We ran PBE+D3 on Sb2O5 (C2/c, no. 15) and found that its volume is 11.8 Å3/atom. Experiment gives it a volume of 11.37 Å³/atom (diffraction).
We ran vdW-DF-cx on Fe2(SeO3)3 (P63/m, no. 176) and found that its volume is 14.0 Å3/atom. Measurements on it find a volume of 14.04 Å³/atom (293 K, diffraction).